{"compound": "wolframite-type MgMoO4", "system": "(010) surface, 17.1 Å thick layer", "method": "hybrid DFT (HSE06)", "calculated band gap [eV]": 4.19, "experiment": "MgMoO4 (C2/m): optical gap 4.97 eV (the energy at which the edge's Urbach tails converge, from 100 to 500 K, by optical absorption, on a single crystal)"}
{"compound": "orthorhombic Y3AlN", "space_group": "Cmcm, orthorhombic", "system": "(110) surface, 10.2 Å thick layer", "method": "DFT (r2SCAN)", "calculated band gap [eV]": 0.00}
{"compound": "hexagonal BaAu5", "space_group": "P6/mmm, hexagonal", "system": "(10-10) surface, 4.0 Å thick layer", "method": "DFT (r2SCAN)", "calculated band gap [eV]": 0.00, "experiment": "bulk BaAu5 (P6/mmm): band gap 0 eV (a metal, no gap)"}
{"compound": "monoclinic MoPAs", "space_group": "C2/m, monoclinic", "system": "(110) surface, 8.9 Å thick layer", "method": "HSE12", "calculated band gap [eV]": 0.00}
{"compound": "hexagonal Ti2In", "space_group": "P63/mmc, hexagonal", "method": "hybrid DFT (HSE06)", "calculated band gap [eV]": 0.00}
{"compound": "monoclinic NbWGe2Si2", "space_group": "C2/m, monoclinic", "method": "DFT (PBEsol)", "calculated band gap [eV]": 0.00}
{"compound": "tetragonal SrPd2InSn", "space_group": "P4/nmm, tetragonal", "system": "(100) surface, 7.0 Å thick layer", "method": "DFT (r2SCAN)", "calculated band gap [eV]": 0.00}
{"compound": "orthorhombic TiCoSn", "space_group": "Pnma, orthorhombic", "system": "(100) surface, 12.4 Å thick layer", "method": "optPBE-vdW", "calculated band gap [eV]": 0.00}
{"compound": "orthorhombic Mg2NiGa3", "space_group": "Cmcm, orthorhombic", "method": "hybrid DFT (HSE06)", "calculated band gap [eV]": 0.00}
{"compound": "orthorhombic In5Ge", "space_group": "Cmmm, orthorhombic", "system": "(010) surface, 8.2 Å thick layer", "method": "hybrid DFT (HSE06)", "calculated band gap [eV]": 0.00}
{"compound": "Hf3Sn5B4N4", "space_group": "Cm", "method": "MS0", "calculated band gap [eV]": 0.00}
{"compound": "trigonal MgYAu2Zn2", "space_group": "P-3m1, trigonal", "system": "(11-20) surface, 4.4 Å thick layer", "method": "HSEsol", "calculated band gap [eV]": 0.00}
{"compound": "monoclinic PdAuCuSn4", "space_group": "P2/m, monoclinic", "method": "HSE12s", "calculated band gap [eV]": 0.00}
{"compound": "tetragonal BaGeP2", "space_group": "I-42d, tetragonal", "system": "(110) surface, 10.2 Å thick layer", "method": "hybrid DFT (HSE06)", "calculated band gap [eV]": 1.76}
{"compound": "monoclinic IrP2", "space_group": "P21/c, monoclinic", "system": "(010) surface, 11.6 Å thick layer", "method": "hybrid DFT (HSE06)", "calculated band gap [eV]": 0.48, "experiment": "bulk IrP2 (P21/c): optical gap 1.1 eV (298 K)"}
{"compound": "tetragonal Ti2Co2Pd", "space_group": "P4/mbm, tetragonal", "system": "(101) surface, 9.3 Å thick layer", "method": "HSE12s", "calculated band gap [eV]": 0.00}
{"compound": "tetragonal Hf2Ti3CN4", "space_group": "I4mm, tetragonal", "method": "DFT (PBEsol)", "calculated band gap [eV]": 0.00}
{"compound": "monoclinic LuVO4", "space_group": "P2/c, monoclinic", "system": "(001) surface, 7.6 Å thick layer", "method": "hybrid DFT (HSE06)", "calculated band gap [eV]": 3.97, "experiment": "bulk LuVO4 (I41/amd): band gap 3.87 eV (luminescence excitation spectra)"}
{"compound": "rhombohedral ordered Sc2Si0.5Ge1.5O7", "space_group": "R-3m, rhombohedral", "method": "DFT (PBEsol)", "calculated band gap [eV]": 3.64}
{"compound": "CaHf2Ir2", "space_group": "Fmmm", "method": "MS2", "calculated band gap [eV]": 0.00}
{"compound": "monoclinic PbZrO3", "space_group": "P21/c, monoclinic", "system": "(010) surface, 11.1 Å thick layer", "method": "r2SCAN+rVV10", "calculated band gap [eV]": 3.17}
{"compound": "hexagonal KYO2", "space_group": "P63/mmc, hexagonal", "system": "(11-20) surface, 8.6 Å thick layer", "method": "hybrid DFT (HSE06)", "calculated band gap [eV]": 2.99}
{"compound": "triclinic ordered CdSi0.5Ge0.5P0.5As1.5", "space_group": "P1, triclinic", "method": "GW (G₀W₀@r2SCAN)", "calculated band gap [eV]": 1.29}
{"compound": "Ti4Fe", "space_group": "I4/m", "system": "(100) surface, 7.1 Å film", "method": "r2SCAN+rVV10", "calculated band gap [eV]": 0.00}